Simulation summary

At the DFT-HSE06 level, C4H (space group P-3m1, trigonal) shows a calculated direct band gap of 4.88 eV.

At the r2SCAN+rVV10 level, Ge17Se2 (space group R-3m, rhombohedral) shows a mass density of 5.28 g/cm^3, an energy relative to competing phases of 31 meV atom⁻¹ and a cohesion energy of 3.94 eV/atom.

According to DFT-HSE06, wurtzite-derived beryllium silicon nitride has a calculated band gap of 6.50 eV.

At the r2SCAN+rVV10 level, Cs2AgYCl6 (space group Fm-3m, cubic) shows a heat of formation of -2.23 eV/atom.

At the DFT-r2SCAN level, Li23CuHf12O36 (space group C2, monoclinic) shows a net spin moment of 0.00 μB per atom.

At the DFT-r2SCAN level, CoCu2In3(001) (space group Cmmm, orthorhombic) shows a work function φ of 4.40 eV.

At the DFT-r2SCAN level, Li2PoO4(100) (space group P4122, tetragonal) shows an ionisation energy of 6.89 eV.

At the r2SCAN+rVV10 level, CoNi2Bi2S2 (space group C2/m, monoclinic) shows a bulk modulus K of 69 GPa.

At the DFT-r2SCAN level, LiTaO2 (space group P63/mmc, hexagonal) shows a net spin moment of 0.00 μB per atom.

At the DFT-r2SCAN level, Sc2Hf5Ta3C10 (space group R-3m, rhombohedral) shows an atomic volume of 12.0 A^3/atom.

According to DFT-r2SCAN, Ba5PtAuAl18 (space group P-1) has a mass density of 4.48 g/cm^3, an energy relative to competing phases of 16 meV atom⁻¹, a cohesion energy of 3.76 eV/atom and an electronic density of states at the Fermi level N(E_F) of 0.35 per eV per atom.

According to r2SCAN+rVV10, Na2LuBiTe4(111) (space group P2/m, monoclinic) has an ionisation energy of 5.04 eV.

At the DFT-r2SCAN level, V2O5 (space group Pnma) shows an atomic volume of 12.3 A^3/atom. As measured, V2O5 (Pmmn) has a volume of 12.80 Å³/atom (292 K, diffraction).

According to DFT (LDA), Mg2As2O7 (space group P21/c) has a bulk modulus K of 101 GPa.

At the r2SCAN+rVV10 level, Ba2PdGeSi2 (space group P21, monoclinic) shows a bulk modulus K of 59 GPa.

At the DFT-r2SCAN level, KCu2Si2 (space group I4/mmm) shows an atomic volume of 17.5 A^3/atom.